DFT-HSE06 run on PtSi₃As₂ [P1], S_As, Wyckoff position 1a (0.94, 0.56, 0.59) (remark: further charges may be stable) finished: transition level above valence band (+1/0) = 0.76 eV, transition level below conduction band (+1/0) = 0.00 eV
DFT-r2SCAN run on PbAgLi₂ (110) [F4̄3m], PbAgLi2-terminated, with PbAgLi2 beneath finished: work function = 3.99 eV
r2SCAN+rVV10 with HSE06 band edges run on Ca₃AsCl₃ [Pm3̄m], Se_As, at the chemical potential limit most favorable to the defect finished: formation energy with Fermi level in mid gap = -0.42 eV
DFT-r2SCAN run on Ga₂Mg₅Sr (010) [Immm], terminated by 2 Mg, with SrMgGa₂ beneath finished: tensile surface stress averaged over directions = 0.6 N/m
r2SCAN+rVV10 with HSE06 band edges run on zinc-blende InP [F-43m], Ca on In's site finished: transition level above valence band (0/-1) = 0.09 eV, transition level below conduction band (0/-1) = 1.33 eV
DFT-r2SCAN run on alpha-NaFeO2-type HfSrN₂ (213̄4) [R3̄m], HfSrN2-terminated, with HfSrN2 beneath, from the bulk band edges finished: ionization energy = 2.92 eV
r2SCAN+rVV10 run on C₃₀H₂₈CuN₈O₆S₂ (11̄1) [P1̄], terminated by H (out of C₂H₂), with H (out of CH), O, a half-occupied layer of C₄H₆, H, C (out of CH), H, H₂N, C₂H (out of C₂H₂) and C beneath finished: moment within spheres of topmost atoms (Cu) = 0.65 μB
DD-RSH-CAM run on ordered In₀.₅Al₀.₅Sb [P4̄m2], Mg_In finished: transition level above valence band (0/-1) = 0.03 eV, transition level below conduction band (0/-1) = 1.32 eV
r2SCAN+rVV10 run on SnIn₂CdAs₄ (110) [I4̄2m], In₂As₂-terminated, with CdSnAs₂ beneath and, on the other side, CdSnAs₂-terminated, with In₂As₂ beneath finished: mean surface energy = 0.69 J/m², mean tensile surface stress averaged over directions = 0.5 N/m
DFT-HSE06 run on cubic TiSrO₃ (100) [Pm3̄m], TiO₂-terminated, with SrO beneath, from the bulk band edges finished: ionization energy = 7.14 eV; vs experiment: TiSrO3 (cubic perovskite, Pm-3m): ionisation energy = 7.5 eV ((001) face, photoelectron spectroscopy)
PBE0 run on ferroelectric orthorhombic HfO₂, (Ta_Hf + Y_Hf) complex (remark: some electrons of Ta_Hf–Y_Hf(-6) may be the host's own; Ta_Hf–Y_Hf(-6) may not be converged; some electrons of Ta_Hf(-5) may be the host's own; Ta_Hf(-5) may not be converged) finished: binding energy (positive if they attract) (Ta_Hf(-5) + Y_Hf(-1) → Ta_Hf–Y_Hf(-6)) = -0.37 eV
DFT-r2SCAN run on CaAg2F4 [Cmmm], (241) surface, ending in 2 F over CaAg2, from the bulk band edges finished: ionization energy = 6.12 eV
r2SCAN with HSE06 band edges run on TbTaO4 [C2/c], F on O's site, site 8f at 0.16 0.29 0.66 finished: unpaired electrons (charge +1) = 0.00, unpaired electrons (charge 0) = 1, unpaired electrons (charge -1) = 0.00
r2SCAN with HSE06 band edges run on α-InCuSe₂, Mg_In, at the chemical potential limit most favorable to the defect finished: formation energy with Fermi level at valence band top (charge 0) = 0.67 eV, formation energy with Fermi level at valence band top (charge -1) = 0.70 eV
DFT-HSE06 run on c-In₂O₃, (Hf_In + Si_In) complex finished: net spin moment (charge +2) = 0 μB
r2SCAN+rVV10 with HSE06 band edges run on h-GaTe, F_Te finished: unpaired electrons (charge +1) = 0.00, unpaired electrons (charge 0) = 1, unpaired electrons (charge -1) = 0.00
r2SCAN+rVV10 run on BiCsGeS₄ (100) [P2₁/c], BiS₂-terminated, with S beneath, from the bulk band edges finished: ionization energy = 5.70 eV
DFT-r2SCAN run on GaIn₄Zn (100) [I422], ZnGa-terminated, with 2 In beneath and, on the other side, terminated by 2 In, with 2 In beneath finished: mean surface energy = 0.49 J/m², mean tensile surface stress averaged over directions = 1.4 N/m
DD-RSH-CAM run on Nb₂SrO₆ [P2₁/c], W_Nb, Wyckoff position 4e at (0.01, 0.53, 0.14) (remark: further charges may be stable) finished: transition level above valence band (+1/0) = 4.58 eV, transition level below conduction band (+1/0) = 1.04 eV
r2SCAN+rVV10 run on PtBiTe [P3m1] finished: states at Fermi level with spin-orbit coupling = 0.42 per eV per atom
DFT-r2SCAN run on RuIrO4 [Cmmm], (010) surface, ending in O over RuIrO2 finished: work function = 5.98 eV
r2SCAN+rVV10 run on ordered CdSe₀.₇₅S₀.₂₅ [Pmn2₁], self-trapped electron (remark: no self-trapped carrier was found) finished: trapping energy = 0.00 eV
DFT-r2SCAN run on SnCuTi [P6₃mc] finished: theoretical band gap = 0.00 eV
r2SCAN with HSE06 band edges run on ordered Na₀.₅Li₀.₅BNH₅ [P1̄], V_B, Wyckoff position 2i (0.36, 0.69, 0.7), chemical potentials set by the decomposition products finished: formation energy with Fermi level at valence band top (charge +1) = -2.87 eV, formation energy with Fermi level at valence band top (charge 0) = 1.44 eV, formation energy with Fermi level at valence band top (charge -1) = 5.14 eV